First-principles data

## orthorhombic VSi2 (vanadium disilicide) [Fddd]
HISS results
volume: 12.2 Å³/atom
experimental value: VSi2 (P6422): volume 12.82 Å³/atom (diffraction)

## tetragonal Zr2CuGe [P4/mmm]
HSE06 hybrid DFT results
volume: 17.9 Å³/atom

## LiAgGa2Se3Te [P1]
vdW-DF-cx results
calculated smallest direct gap: 1.153 eV

## monoclinic Rb2Li2PbO4 [C2/m]
r2SCAN meta-GGA results
hole mass (harmonic mean over directions): 2.216 m_e

## La2Ag3Si [Pmm2]
AM05 results
formation energy: -0.38 eV/atom

## trigonal InGa4AlAs6 [P3m1]
r2SCAN meta-GGA results
remark: without LO-TO splitting
highest zone-center phonon frequency: 370 cm-1

## Ga3AlSb4 [Pm]
r2SCAN meta-GGA results
mean distance from Sb to its 4 nearest neighbours: 2.660 Å

## tetragonal Cs2BiOF5 [I4mm]
DFT (PBEsol) results
bulk modulus: 11 GPa

## orthorhombic ordered Hg0.4Mg0.6S0.4Te0.6 [Imm2]
DFT (PBEsol) results
lowest optical phonon at the zone centre (negative if imaginary): 12.49 cm⁻¹

## beta-tin [I41/amd], -3.6% uniaxial strain along [100]
DFT (PBEsol) results
remark: without LO-TO splitting
highest zone-center phonon frequency: 132 cm-1
experimental value: unstrained Sn (beta-Sn, body-centred tetragonal, I41/amd): highest zone-centre phonon 125.1 cm⁻¹ (300 K, Raman scattering)

## orthorhombic ordered Mn2Ga0.5Al0.5 [Cmmm]
PET-OMat-S (machine-learned potential) results
remark: without LO-TO splitting
highest zone-center phonon frequency: 367 cm-1

## HfTiNi6 [P-6m2]
r2SCAN meta-GGA results
remark: doubtful: the average over energy may be far from the value at the Fermi level itself, and can even change the other way
density of states within about 0.2 eV of the Fermi level: 0.280 states/eV per atom